## rhombohedral V2GaC (vanadium gallium carbide) in R3m
LDA results
computed electronic band gap: 0.00 eV

## monoclinic Pb3SnS4 (lead tin sulfide) in C2/m, (010) facet, 6.2 Å thin film
HSE06 results
computed electronic band gap: 0.00 eV

## monoclinic ordered Hf0.5Zr0.5Br2Cl in C2
rev-vdW-DF2 results
computed electronic band gap: 0.00 eV

## Sb2SeTe2 in P2/m, sheet, 3 layers
HSE06+D3 results
computed electronic band gap: 0.62 eV
experiment: bulk Sb2SeTe2 (alloy, R-3m): band gap = 0.24 eV (300 K, infrared transmission)

## tetragonal Ba2Zn3GaSn4 intermetallic in P-4m2
HSE06 results
computed electronic band gap: 0.00 eV

## Sc4RhGa3, (110) film, about 9 Å thick, with Sn for the outermost Ga
HSE06 results
computed electronic band gap: 0.00 eV

## LaPtGe3 in P2/m, (100) surface, 12.7 Å film
HISS results
computed electronic band gap: 0.00 eV

## monoclinic ordered Na0.25Li0.75N3 in C2/m
B3LYP results
computed electronic band gap: 5.44 eV